With M06-SX, we obtain for CaAu4In2 (I4/mmm) (-3% (100) biaxial strain) a D(E) averaged from about 0.2 eV below to about 0.2 eV above EF of 0.252 states/eV per atom.
With HSE06, we obtain for RhCo2 (Fd-3m) a D(E) averaged from about 0.2 eV below to about 0.2 eV above EF of 0.303 states/eV per atom, a spin polarization near EF of -34.00 % and a largest local magnetic moment (spin contribution) of 2.101 μ_B.
Calculations on NbAu2 (P6/mmm) (-3% (11-20) biaxial strain) with HSE06 yield a D(E) averaged from about 0.2 eV below to about 0.2 eV above EF of 0.196 states/eV per atom.
Calculations on Fe6Co (R-3m) (P = 1.5 GPa) with PBEsol yield a D(E) averaged from about 0.2 eV below to about 0.2 eV above EF of 0.843 states/eV per atom, a spin polarization near EF of 34.61 %, a largest local magnetic moment (spin contribution) of 2.429 μ_B, an E_MCA (positive: easy axis, negative: easy plane) of 0.004 meV/atom, a magnetocrystalline anisotropy constant K (K > 0 for an easy axis) of 0.058 MJ/m³ and a M_orb for the most magnetic atomic species of 0.046 μ_B.
In experiments on unstrained TiAu (orthorhombic Pmma), the ordered moment is 0.15 μB (for Ti, neutron diffraction). With PBEsol, we obtain for B19 TiAu martensite (uniaxially strained by -0.75% along [010]) a D(E) averaged from about 0.2 eV below to about 0.2 eV above EF of 0.977 states/eV per atom, an average vF of 3.190 10⁵ m/s, a spin polarization near EF of 7.12 %, a largest local magnetic moment (spin contribution) of 0.395 μ_B, a strain energy Es of 0.257 meV/atom and an applied uniaxial stress (σ > 0 for tension) of -0.559 GPa.
Calculations on DyLi2Pb (Fm-3m) (in the DyPd2Pb lattice) with LDA yield a D(E) averaged from about 0.2 eV below to about 0.2 eV above EF of 1.939 states/eV per atom, an average vF of 0.976 10⁵ m/s, a spin polarization near EF of -81.17 % and a largest local magnetic moment (spin contribution) of 4.986 μ_B.
With optB88-vdW, we obtain for Ba2Mg4GaSn3 (P-4m2) (uniaxially strained by +0.5% along [001]) a D(E) averaged from about 0.2 eV below to about 0.2 eV above EF of 0.374 states/eV per atom.
Calculations on CdO (Fm-3m) (+1.6% biaxial strain in the (001) plane, other dimensions held) with r²SCAN yield a D(E) averaged from about 0.2 eV below to about 0.2 eV above EF of 0.071 states/eV per atom, a strain energy Es of 6.217 meV/atom and an average in-plane stress (σxx + σyy)/2 (tensile > 0) of 4.794 GPa.
With r²SCAN, we obtain for Fe5Pt4Ni (Pmmm) (biaxially strained by +3.6% in the (001) plane, cell otherwise fixed) a D(E) averaged from about 0.2 eV below to about 0.2 eV above EF of 0.651 states/eV per atom, a spin polarization near EF of -60.11 %, a largest local magnetic moment (spin contribution) of 3.370 μ_B, a strain energy Es of 48.31 meV/atom and an average in-plane stress (σxx + σyy)/2 (tensile > 0) of 14.44 GPa.
With HSE06, we obtain for PtPd2NiGe4 (Pm) (uniaxially strained by +1.5% along [001]) a D(E) averaged from about 0.2 eV below to about 0.2 eV above EF of 0.230 states/eV per atom.
With PBEsol, we obtain for Au2In2Sb (P3m1) a D(E) averaged from about 0.2 eV below to about 0.2 eV above EF of 0.402 states/eV per atom.
With LDA, we obtain for CdSn2Se2Te (I4/mmm) a D(E) averaged from about 0.2 eV below to about 0.2 eV above EF of 0.213 states/eV per atom.
Calculations on HfCu4Cd (F-43m) with PBEsol yield a D(E) averaged from about 0.2 eV below to about 0.2 eV above EF of 0.157 states/eV per atom, a shear modulus (VRH average) of 74.91 GPa, an E_VRH of 193.0 GPa, an elastic tensor component C11 of 233.8 GPa, an elastic tensor component C12 of 111.0 GPa and an elastic tensor component C44 of 85.56 GPa.
Calculations on IrGe (P63mc) with HSEsol yield a D(E) averaged from about 0.2 eV below to about 0.2 eV above EF of 0.333 states/eV per atom, an average vF of 7.981 10⁵ m/s and an energy relative to the Pnma phase of 724.7 meV/atom.
With r2SCAN+rVV10, we obtain for RuRh2Al3 (P-3m1) (on the lattice of RuNi2Al3) a D(E) averaged from about 0.2 eV below to about 0.2 eV above EF of 0.168 states/eV per atom.
With OFR2, we obtain for Ba2FePtO6 (Fm-3m) (+0.8% (110) biaxial strain) a D(E) averaged from about 0.2 eV below to about 0.2 eV above EF of 0.468 states/eV per atom, a spin polarization near EF of -35.29 % and a largest local magnetic moment (spin contribution) of 3.747 μ_B.
Calculations on Ti3Co2Cu3 (P-62m) with rSCAN yield a D(E) averaged from about 0.2 eV below to about 0.2 eV above EF of 0.573 states/eV per atom.
With r²SCAN, we obtain for Sc4BP2 (I4/mmm) a D(E) averaged from about 0.2 eV below to about 0.2 eV above EF of 0.573 states/eV per atom.
Calculations on Co2Ti3Ge4 (C2/m) with PBEsol yield a D(E) averaged from about 0.2 eV below to about 0.2 eV above EF of 0.671 states/eV per atom.
With PBEsol+SOC, we obtain for LuAlSi2 (P-3m1) a D(E) averaged from about 0.2 eV below to about 0.2 eV above EF of 0.270 states/eV per atom.
With r²SCAN, we obtain for Zr2Ru3NiSi2Ge (Amm2) a D(E) averaged from about 0.2 eV below to about 0.2 eV above EF of 0.586 states/eV per atom.
Calculations on ZrSc3N4 (Pm-3m) with LDA (VWN) yield a D(E) averaged from about 0.2 eV below to about 0.2 eV above EF of 0.146 states/eV per atom.
Calculations on CrCo (P4/mmm) with PBEsol yield a D(E) averaged from about 0.2 eV below to about 0.2 eV above EF of 0.785 states/eV per atom and an average vF of 4.037 10⁵ m/s.
With rMS-RPBEl, we obtain for PbSiGe2 (Pmm2) (-0.75% (001) biaxial strain) a D(E) averaged from about 0.2 eV below to about 0.2 eV above EF of 0.084 states/eV per atom.
Calculations on Y2PdMn3Sn4 (P-4m2) (in the Y2PdMn3Ga4 lattice) with HSE06 yield a D(E) averaged from about 0.2 eV below to about 0.2 eV above EF of 0.348 states/eV per atom, a spin polarization near EF of -14.38 % and a largest local magnetic moment (spin contribution) of 4.255 μ_B.
With HSE06, we obtain for ZrNb2N (P4/nmm) a D(E) averaged from about 0.2 eV below to about 0.2 eV above EF of 0.589 states/eV per atom.
Calculations on RaN2 (C2/c) (-0.75% (010) biaxial strain) with TASK yield a D(E) averaged from about 0.2 eV below to about 0.2 eV above EF of 0.595 states/eV per atom.
With r²SCAN, we obtain for cubic BaFeO3 (uniaxially strained by +1.2% along [111]) a D(E) averaged from about 0.2 eV below to about 0.2 eV above EF of 0.131 states/eV per atom, a spin polarization near EF of 73.39 %, a largest local magnetic moment (spin contribution) of 3.464 μ_B, a strain energy Es of 1.413 meV/atom and an applied uniaxial stress (σ > 0 for tension) of 3.355 GPa.
Experiment gives unstrained MnAlGe (Cu2Sb type, P4/nmm) an ordered moment of 1.7 μB (for Mn, M(I) site). With r²SCAN, we obtain for Cu2Sb-type manganese aluminum germanide (P4/nmm) (uniaxially strained by -1% along [100]) a D(E) averaged from about 0.2 eV below to about 0.2 eV above EF of 0.324 states/eV per atom, a spin polarization near EF of 46.67 % and a largest local magnetic moment (spin contribution) of 2.576 μ_B.
Calculations on NaAuTe2 (C2/m) with PBEsol yield a D(E) averaged from about 0.2 eV below to about 0.2 eV above EF of 0.173 states/eV per atom and an average vF of 8.924 10⁵ m/s.
With SCAN+rVV10, we obtain for V4W4Sn (Imm2) a D(E) averaged from about 0.2 eV below to about 0.2 eV above EF of 0.915 states/eV per atom.
Calculations on Al2B3N3P2 (R3m) with HSE06 yield a D(E) averaged from about 0.2 eV below to about 0.2 eV above EF of 0.103 states/eV per atom.